Simulation summary

According to PET-OMat-S (machine-learned potential), monoclinic Ti4CoS8 [No. 12] has a V/N of 17.2 Å³/atom.

At the DFT (LDA) level, cubic IrCo2 [No. 227] shows a V/N of 11.4 Å³/atom.

According to DFT-PBEsol, CaCu5-type YCo5 has a V/N of 13.1 Å³/atom. Experimentally, it has a volume of 14.06 Å³/atom (diffraction).

According to PET-OMat-S (machine-learned potential), Y2S2Te [P-3m1] has a V/N of 26.7 Å³/atom.

According to DFT (LDA), Mg2SnSiAs4 [I-4] (-2% biaxial strain in the (100) plane) has a V/N of 24.2 Å³/atom.

According to DFT (r2SCAN), Mg2NiAl [P63/mmc] (-0.75% uniaxial strain along [1-100]) has a V/N of 16.6 Å³/atom.

At the CHGNet 0.3.0 (machine-learned potential) level, Mg3BeN2O [P4/mmm] shows a V/N of 10.4 Å³/atom.

According to DFT-PBEsol, trigonal La9Fe2Sn3 [No. 164] has a V/N of 28.6 Å³/atom.

At the PET-OMAD-S (machine-learned potential) level, Nb3Au2 [I4/mmm] (+0.5% biaxial strain in the (001) plane) shows a V/N of 17.3 Å³/atom. When unstrained Nb3Au2 (I4/mmm) is measured, the volume is 17.34 Å³/atom (diffraction).

At the DFT-PBEsol level, Mn2Au4Zn3 [C2/m] shows a V/N of 15.3 Å³/atom.

At the PBEsol+D3(BJ) level, triclinic C4F4S3 [No. 2] shows a V/N of 14.5 Å³/atom.

According to DFT-PBEsol, rhombohedral Ir3Sn4 [No. 166] has a V/N of 20.1 Å³/atom.

According to hybrid DFT (HSE06), LiVPtZn [F-43m] has a V/N of 13.3 Å³/atom.

At the MACE-MPA-0 (machine-learned potential) level, hexagonal Zn4InAlO7 [No. 194] shows a V/N of 12.0 Å³/atom.

According to DFT-PBEsol, YMn3Ni2 [P6/mmm] (remark: not the ground state) has a V/N of 13.2 Å³/atom.

At the DFT (r2SCAN) level, tetragonal Ag3Zn2F7 [No. 139] (pressure: 4 GPa) shows a V/N of 12.7 Å³/atom.

At the EAM (force field) level, rhombohedral MgTi3Pt4 [No. 166] shows a V/N of 16.9 Å³/atom.

According to r²SCAN+D3(BJ)-ATM, orthorhombic Na2H11PO8 [No. 31] has a V/N of 9.3 Å³/atom. Measurements on Na2H11PO8 (Pmn21) find a volume of 9.72 Å³/atom (diffraction).

At the DFT-PBEsol level, orthorhombic TaVAl6 [No. 38] shows a V/N of 15.1 Å³/atom.

According to DFT-PBEsol, tetragonal HfHgGa2 [No. 123] has a V/N of 17.9 Å³/atom.

At the DFT (r2SCAN) level, cubic Fe2CoGe [No. 216] shows a V/N of 11.5 Å³/atom.

At the GAM level, Ti4Mg3 [I4/mmm] shows a V/N of 19.0 Å³/atom.

According to MACE-MPA-0 (machine-learned potential), PuF3 [P63/mmc] has a V/N of 13.3 Å³/atom.

According to PET-MAD-S 1.6 (machine-learned potential), Ba2HfSe4 [I4/mmm] has a V/N of 31.1 Å³/atom.